Computed values

We ran PBE on samarium(III) oxide [C2/m, no. 12] and found that its energy of formation is -3.39 eV/atom. In experiments on it, the formation enthalpy is -1815.4 kJ/mol (B-type monoclinic).
We ran rev-vdW-DF2 on hübnerite (manganese(II) tungstate) and found that its isotropic shear modulus is 58.8 GPa, its isotropic Young's modulus is 154 GPa, its isotropic Poisson's ratio is 0.306, its elastic constant C11 is 189 GPa, its elastic constant C12 is 88.0 GPa and its elastic constant C13 is 102 GPa.
When Ba2BiInSe5 [Cmc2_1, no. 36] (at the r2SCAN+rVV10 geometry) is calculated with HISS, the calculated least direct gap is 2.41 eV.
We ran r2SCAN on V [Im-3m] and found that its bulk modulus is 193 GPa. In experiments on it, the bulk modulus is 161.9 GPa (298 K).
We ran vdW-DF3-opt2 on beta-Na2S2 [P63/mmc] and found that its volume is 21.7 Å³/atom. Experimentally, Na2S2 (R-3m) has a volume of 26.23 Å³/atom (diffraction).
We ran r2SCAN on beryllium [P6_3/mmc, no. 194] and found that its elastic constant C44 is 175 GPa and its elastic constant C66 is 149 GPa. Experiment gives Be (P63/mmc) a C44 of 162.5 GPa (single crystal, 298 K, adiabatic) and a C66 of 135.3 GPa (hexagonal).
When Ba4Ru3O10 [Cmce, no. 64] is calculated with HSE06+D3, the spin moment of Ru is 1.21 μB. In experiments on Ba4Ru3O10 (Cmce), the ordered moment is 1 μB (for Ru, neutron powder diffraction).
When zinc-blende aluminium phosphide [F-43m, no. 216] is calculated with revPBE, the lattice constant a is 5.535 Å. Measurements on it find a = 5.451 Å (cubic).
We ran r2SCANh on tetragonal platinum monosulfide and found that its volume is 18.6 Å³/atom. As measured, it has a volume of 18.36 Å³/atom (diffraction).
When minium (lead tetroxide) is calculated with r2SCANh, the calculated band gap is 2.16 eV. Measurements on it find a band gap of 2.25 eV (red lead).
When half-Heusler HfCoSb [F-43m] is calculated with optB86b-vdW, the energy of formation is -0.70 eV/atom.
We ran B3LYP on iridium(IV) sulfide [Pnma, no. 62] (using the r²SCAN-relaxed structure) and found that its calculated least direct gap is 1.64 eV. Experiment gives it a band gap of 0.9 eV (powder, 300 K, optical absorption).